Crystal & Space group & System & Theory & Volume per atom [Å³/atom] & experimental value \\
\hline
NaAs$_{3}$ & R$\bar{3}$m, rhombohedral & - & LDA & 31.7 & - \\
HfTiC & R3m, rhombohedral & - & r²SCAN & 14.7 & - \\
antifluorite potassium telluride & - & - & rSCAN & 45.2 & volume = 45.15 Å³/atom (diffraction) \\
CsAu & Pm-3m & +1% biaxial strain in the (001) plane & PET-OMat-S (machine-learned potential) & 42.4 & unstrained CsAu (Pm-3m): volume = 38.71 Å³/atom (diffraction) \\
B2 ScAg & Pm$\bar{3}$m, cubic & - & LDA & 18.6 & volume = 19.86 Å³/atom (diffraction) \\
zinc blende ZnS & F$\bar{4}$3m, cubic & - & PW91 & 20.6 & volume = 19.84 Å³/atom (diffraction) \\
chalcopyrite-type LiPN$_{2}$ & - & - & r²SCAN & 9.3 & volume = 9.31 Å³/atom (diffraction) \\
SrSi (strontium monosilicide) & Cmcm, orthorhombic & - & optB88-vdW & 27.4 & volume = 27.64 Å³/atom (diffraction) \\
Ti$_{2}$Cd & I4/mmm, tetragonal & -0.8% (001) biaxial strain & PBEsol & 17.5 & unstrained Ti2Cd (I4/mmm): volume = 18.36 Å³/atom (diffraction) \\
w-boron nitride & P6$_{3}$mc, hexagonal & - & PET-OMAD-S (machine-learned potential) & 5.9 & BN (F-43m): volume = 5.91 Å³/atom (diffraction) \\
zinc-blende GaP & F-43m & -1% biaxial strain in the (001) plane & GFN1-xTB (tight binding) & 22.3 & unstrained GaP (F-43m): volume = 20.24 Å³/atom (diffraction) \\
zinc blende cadmium selenide & - & 1.5 GPa & PBE+D3 & 28.0 & CdSe (P63mc) at ambient pressure: volume = 28.05 Å³/atom (diffraction) \\
Sc$_{2}$BC$_{2}$ & I4/mmm, tetragonal & - & r²SCAN & 11.8 & - \\
bcc vanadium & - & under uniaxial strain of +1.5% in the [001] direction & MEAM (force field) & 14.0 & unstrained V (Im-3m): volume = 13.85 Å³/atom (300 K, diffraction) \\
antifluorite lithium telluride & - & 1.5 GPa & r2SCAN+rVV10 & 21.7 & Li2Te (Fm-3m) at ambient pressure: volume = 22.93 Å³/atom (diffraction) \\
rock-salt SrSe & Fm-3m & - & LDA & 28.7 & volume = 30.23 Å³/atom (diffraction) \\
IrAl$_{3}$ & P6$_{3}$/mmc, hexagonal & -4.5% (0001) biaxial strain & PBEsol & 14.1 & - \\
InGaN$_{2}$ & P3m1, trigonal & -2% (0001) biaxial strain & LDA & 12.8 & - \\
PdNiSn$_{2}$ & P$\bar{3}$m1, trigonal & - & PBEsol & 18.2 & - \\
In$_{2}$GaAlSb$_{4}$ & P$\bar{4}$2m, tetragonal & - & PBEsol & 31.7 & - \\
VWCS & R3m & - & LAK & 12.8 & - \\
fcc copper & - & 3 GPa & MEAM (force field) & 11.6 & Cu (Fm-3m) at ambient pressure: volume = 11.49 Å³/atom (180 K, diffraction) \\
LaCu$_{2}$ & P6/mmm, hexagonal & 7.5 GPa & r²SCAN & 18.8 & LaCu2 (P6/mmm) at ambient pressure: volume = 20.76 Å³/atom (diffraction) \\
TaN & I41md & - & PBEsol & 10.7 & TaN (P6/mmm): volume = 11.28 Å³/atom (diffraction) \\
perovskite potassium tantalate & - & - & PBEsol & 12.7 & volume = 12.69 Å³/atom (298 K, diffraction) \\
PdRuGe & F$\bar{4}$3m, cubic & - & PBE & 16.5 & - \\
B3 beryllium selenide & - & under uniaxial strain of -1.2% in the [110] direction & SCAN & 17.0 & - \\
rock salt calcium oxide & - & +3.6% (001) biaxial strain & PBE & 14.9 & unstrained CaO (Fm-3m): volume = 13.95 Å³/atom (298 K, diffraction) \\
cristobalite-type boron arsenate & I$\bar{4}$, tetragonal & 5 GPa & PET-OMat-S (machine-learned potential) & 11.1 & BAsO4 (I-4) at ambient pressure: volume = 11.26 Å³/atom (diffraction) \\
3C-silicon carbide & F$\bar{4}$3m, cubic & under uniaxial strain of +1.2% in the [110] direction & PBE & 10.5 & unstrained SiC (F-43m): volume = 10.35 Å³/atom (diffraction) \\
delafossite copper aluminum oxide & R$\bar{3}$m, rhombohedral & - & PET-OMAD-S (machine-learned potential) & 9.9 & volume = 10.04 Å³/atom (diffraction) \\
InAl2P2As & P3m1 & - & PET-OMAD-S (machine-learned potential) & 22.8 & - \\